Simulation summary

trigonal WCoAl (P3112, trigonal) was studied in MACE-MPA-0 (machine-learned potential), where its enthalpy of formation equals -0.05 eV atom⁻¹.

Within DFT-PBE, trigonal GeTiCSn (P3m1, trigonal) (in the GeSiCSn lattice) (remark: doubtful) is found to have a mean density of states in a window of roughly ±0.2 eV centred on EF of 0.308 states/eV per atom.

trigonal Se (P3221, trigonal) ((0001) biaxial strain, ε = +1%) was studied in PBE+D3(BJ), where its strain perpendicular to the (0001) plane equals -0.542 %.

Hg5Se4Te (Imm2) was studied in PET-OMAD-S (machine-learned potential) (remark: without LO-TO splitting), where its top zone-centre optical mode equals 172 1/cm.

orthorhombic ordered InAs0.6Sb0.4 (Imm2, orthorhombic) was studied in DFT-PBE, where its enthalpy of formation equals -0.18 eV atom⁻¹.

Within r2SCAN+rVV10, monoclinic ordered GaSbSe0.5Te2.5 (Cm, monoclinic) (remark: doubtful: it includes the strain energy of another functional's geometry) is found to have an enthalpy of formation of -0.17 eV atom⁻¹.

Within DFT-PBEsol, cubic ordered Mo0.25W0.75 (Fm-3m, cubic) ((001) biaxial strain, ε = +2%) is found to have a mass density of 16.84 g/cm3, an average distance from each atom to its closest neighbor of 2.748 angstrom, a shortest center-to-vertex distance in the Mo coordination polyhedron of 2.748 angstrom, a largest Mo–ligand distance in the first coordination shell of 2.748 angstrom and a strain perpendicular to the (001) plane of -1.463 %.

Within PBE+D3(BJ), monoclinic Hf3Ta2S2Se8 (Cm, monoclinic) ((010) biaxial strain, ε = -1%) is found to have a largest Hf–ligand distance in the first coordination shell of 2.704 angstrom and a strain perpendicular to the (010) plane of 0.284 %.

Within PBEsol+SOC, Mo is found to have an atomic volume of 15.3 A^3/atom. When it is measured, the volume is 15.57 Å³/atom (diffraction).

rock-salt RbF (Fm-3m) was studied in DFT-PBE, where its relative energy E_rel (reference: Pm-3m structure) equals -99.45 meV/atom.

rhombohedral ScInGa2O6 (R3, rhombohedral) (+1.5% biaxial strain parallel to (0001), zero out-of-plane strain) was studied in DFT-PBE, where its CBM effective mass equals 0.29 mₑ.

Within PET-OMat-S (machine-learned potential), trigonal ordered W0.25Mo0.75N (P-3m1, trigonal) (remark: without LO-TO splitting) is found to have a top zone-centre optical mode of 592 1/cm.